- VMoO5 [P4/n], on the r2SCAN+U+rVV10 structure: G0W0@r2SCAN calculated lowest direct bandgap 2.32 eV [observed: band gap 1.6 eV (photoacoustic spectroscopy)]
- BaSn2S5 [Pccn]: revPBE+D3 calculated lowest direct bandgap 1.66 eV
- WCl4 [C2/m]: PBE0 calculated lowest direct bandgap 2.17 eV
- Ca5(BO3)3F [Cm], on the r2SCAN structure: B3LYP calculated lowest direct bandgap 6.39 eV
- uvarovite (Ca3Cr2Si3O12): HSE06 hybrid DFT calculated lowest direct bandgap 5.39 eV
- Ba3Tb2P4S16 [Pbcn]: B3LYP (remark: 4f levels left out) calculated lowest direct bandgap 3.85 eV
- orthorhombic ZnSiN2 [Pna21], on the r2SCAN structure: r2SCAN0 calculated lowest direct bandgap 6.23 eV
- calcite-type MnCO3: HSEsol calculated lowest direct bandgap 5.37 eV
- defect chalcopyrite ZnIn2Te4: r2SCAN0 calculated lowest direct bandgap 2.63 eV [observed: smallest direct gap 1.87 eV (reflectivity)]
- NaYTe4O10 [P4_2/nbc]: r2SCAN+D4 calculated lowest direct bandgap 3.75 eV
- langasite-type Ca3Ga3TaSi2O14: RPBE calculated lowest direct bandgap 3.99 eV
- La3CuO2S3 [Pnma]: AM05 calculated lowest direct bandgap 0.91 eV
- SrZrO3 [Pnma], on the r2SCAN structure: HSE06 with spin-orbit coupling calculated lowest direct bandgap 5.34 eV
- O3-LiVO2: r2SCANh calculated lowest direct bandgap 2.20 eV
- NaGe3P3 [Pmc2_1], on the r2SCAN structure: TASK calculated lowest direct bandgap 2.13 eV
- 1:2 ordered perovskite Ba3MgTa2O9: LAK calculated lowest direct bandgap 4.25 eV
- CuFeSe2 [P-42m]: PBE+D3 (remark: D3 may have made this false) calculated lowest direct bandgap 0.47 eV
- rutile-type NiF2: PBE0 calculated lowest direct bandgap 6.77 eV [observed: band gap 9.0 eV]
- AlN [F-43m]: PBE0 calculated lowest direct bandgap 6.31 eV [observed: AlN (F-43m): smallest direct gap 5.93 eV (film, spectroscopic ellipsometry)]
- Rb2CO3 [P2_1/c]: HSE06+D3 calculated lowest direct bandgap 5.56 eV
- zinc-blende BeSe [F-43m], on the r2SCAN structure: G0W0@PBE calculated lowest direct bandgap 5.76 eV [observed: smallest direct gap 5.5 eV (zincblende, direct gap at zone centre)]
- rhombohedral SbI3, on the r2SCAN+rVV10 structure: evGW0 calculated lowest direct bandgap 3.12 eV [observed: band gap 2.2 eV]
- HgCl [I4/mmm]: HSE06, corrected for spin-orbit coupling calculated lowest direct bandgap 4.40 eV
- trigonal Te [P3_121], on the r2SCAN+rVV10 structure: r2SCAN0 calculated lowest direct bandgap 1.32 eV [observed: band gap 0.33 eV]